Simulation summary

r²SCAN predicts that K6Si2O7 (P2_1/c) has a shortest bond length from Si to its first coordination sphere of 1.624 Å and a longest Si bond length in the first coordination shell of 1.683 Å.
HSE predicts that LaPrCl6 (P-6) (biaxial ε_∥ = +1.6%, (0001) plane) has a net magnetic moment μ of 0.25 μ_B/atom.
GGA-PBEsol gives ordered Ba0.5Ca0.5TiO3 (Pm) a reciprocal of the direction-averaged inverse hole effective mass of 1.231 m_e.
optB88-vdW predicts that magnesite (magnesium carbonate) (R-3c) (biaxially strained by +3% in the (0001) plane, cell otherwise fixed) has a theoretical E_g (direct) of 5.426 eV.
GW (G₀W₀@PBE) predicts that ordered Sc0.5Ga0.5N (P3m1) has a theoretical E_g (direct) of 3.188 eV.
GGA-PBE gives Mn3Co2Al3 (P-6m2) (on the lattice of Mn3Ir2Al3) an avg. NN distance r_NN of 2.505 Å and an average nearest-neighbor distance at the 11-coordinate Co site of 2.660 Å.
GGA-PBE gives Pd5In3 (Pbam) (+1% biaxial strain in the (010) plane) a unit-cell edge length a of 5.807 Å, a unit-cell parameter b of 11.21 Å, a unit cell dimension c of 4.287 Å, a calculated density of 10.43 g/cm³, an avg. NN distance r_NN of 2.770 Å and a shortest bond length from Pd to its first coordination sphere of 2.729 Å. As measured, Pd5In3 (Pbam) has a = 5.6, b = 11.02, c = 4.239 Å (diffraction, on the paper's own axes).
GGA-PBE gives omega-titanium a density of states within about 0.2 eV of the Fermi energy of 0.942 states/eV per atom, a mean Fermi speed of 2.356 10⁵ m/s, a G_H of 64.06 GPa, an E_VRH of 162.8 GPa, a C11 of 207.7 GPa and a C12 of 87.10 GPa. When it is measured, the shear modulus is 60 GPa (polycrystal, resonant ultrasound), the Young's modulus is 152 GPa (polycrystal, resonant ultrasound), the C11 is 178.9 GPa (300 K, measured polycrystal stiffness) and the C12 is 90.2 GPa (300 K, measured polycrystal stiffness).
r²SCAN predicts that LuGaO3 (C2/m) has a conduction-band effective mass of 0.36 m_e.
LDA predicts that Y2O3 (P42/mcm) (on the lattice of Bi2O3) has a theoretical band gap of 0.44 eV. In the lab, unstrained Y2O3 (cubic, Ia-3) shows a band gap of 5.6 eV.
GGA-PBEsol gives rutile niobium dioxide a V/N of 11.6 Å3/atom. Measurements on NbO2 (I41/a) find a volume of 11.68 Å³/atom (diffraction).
r2SCAN+D3(BJ) predicts that Mo3ReS4Te4 (Pm) (biaxial ε_∥ = +0.8%, (001) plane) has a density of states within about 0.4 eV of the Fermi energy of 0.317 states/eV per atom, a strain energy per atom of 1.709 meV atom⁻¹ and a half-trace of the in-plane stress tensor (compression negative) of 1.617 GPa.
r2SCAN+D3(BJ) gives ordered In0.75Ga0.25Te0.5Se0.5 (P3m1) (biaxial ε_∥ = +1.6%, (0001) plane) a V/N of 32.1 Å3/atom.
SevenNet-0 (machine-learned potential) gives TaVO4 (Pmn21) a V/N of 11.7 Å3/atom.
GGA-PBE gives In5PAs2Sb2 (Imm2) (+3% biaxial strain in the (001) plane) a longest Sb bond length in the first coordination shell of 2.890 Å and a perpendicular strain ε_⊥ along the (001) normal of -3.221 %.
GGA-PBEsol predicts that ordered PbSn2Se1.5Te1.5 (P2/m) (biaxial ε_∥ = -3.6%, (001) plane) has a strain energy per atom of 16.23 meV atom⁻¹ and a half-trace of the in-plane stress tensor (compression negative) of -2.399 GPa.
PET-OMAD-S (machine-learned potential) gives AgCuCl2 (P3m1) (at 2 GPa) (remark: without LO-TO splitting) a maximum zone-center phonon frequency (no LO-TO splitting) of 297 cm-1.
rev-vdW-DF2 predicts that Ge4SSeTe2 (Pm) (-2% biaxial strain in the (001) plane) has a unit-cell edge length a of 4.370 Å, a unit-cell parameter b of 3.932 Å, a unit cell dimension c of 11.51 Å, a calculated density of 5.516 g/cm³, an avg. NN distance r_NN of 2.573 Å and a shortest bond length from Te to its first coordination sphere of 2.759 Å.
GGA-PBEsol predicts that ZrWO5 (I4mm) (remark: without LO-TO splitting) has a maximum zone-center phonon frequency (no LO-TO splitting) of 1016 cm-1.
GGA-PBE predicts that TiIn3O6 (R3) has a V/N of 12.8 Å3/atom.
GGA-PBE predicts that TmCu5Co4Sn4 (I4/mcm) has a V/N of 15.8 Å3/atom.
PET-MAD-S 1.6 (machine-learned potential) gives YSc2InAs4 (I4/mmm) a V/N of 22.5 Å3/atom.
AM05 gives YNi5 (P6/mmm) a net magnetic moment μ of 0.23 μ_B/atom.
GGA-PBE gives zinc-blende ZnS (biaxial ε_∥ = +0.8%, (001) plane) a conduction-band effective mass of 0.18 m_e. Experiment gives unstrained ZnS (cubic, F-43m) an electron mass of 0.34 m_e.
r²SCAN predicts that ordered PbZr0.5Ti0.5O3 (R3m) (biaxial ε_∥ = +1%, (0001) plane) has a conduction-band effective mass of 1.59 m_e.
GGA-PBEsol predicts that IGZO (Imma) has a unit-cell edge length a of 6.048 Å, a unit-cell parameter b of 6.187 Å, a unit cell dimension c of 8.656 Å, a calculated density of 6.437 g/cm³ and an avg. NN distance r_NN of 2.022 Å. Experiment gives InGaZnO4 (R-3m) a density of 6.1 g/cm³ (single crystal, epitaxial film, X-ray reflectivity).
GGA-PBE gives ordered In0.2Ga0.8As (R3m) ([1-100] axis strained uniaxially by +1.6%) a unit-cell edge length a of 4.173 Å, a unit cell dimension c of 50.52 Å, a calculated density of 5.076 g/cm³, an avg. NN distance r_NN of 2.504 Å, a shortest bond length from Ga to its first coordination sphere of 2.481 Å and a longest Ga bond length in the first coordination shell of 2.538 Å.
WC predicts that PtCoO2 (R-3m) (at 6 GPa) (remark: doubtful) has a density of states within about 0.2 eV of the Fermi energy of 0.151 states/eV per atom.
GGA-PBE gives Zr3WRu2Si3 (Amm2) (biaxial ε_∥ = -1.5%, (001) plane) a longest Ru bond length in the first coordination shell of 3.066 Å and a perpendicular strain ε_⊥ along the (001) normal of 1.161 %.
GGA-PBEsol gives SrPbAsI (Pmm2) (at a pressure of 1 GPa) a V/N of 42.5 Å3/atom.
PBE0@PBE gives MgPbGe2N4 (Cm) (remark: doubtful: the k-points may have missed a band edge, or a crossing of bands) a theoretical band gap of 2.84 eV.
GGA-PBE predicts that ordered PbHf0.5Zr0.5O3 (R3m) (remark: doubtful: it includes the strain energy of another functional's geometry) has a heat of formation of -2.54 eV/atom.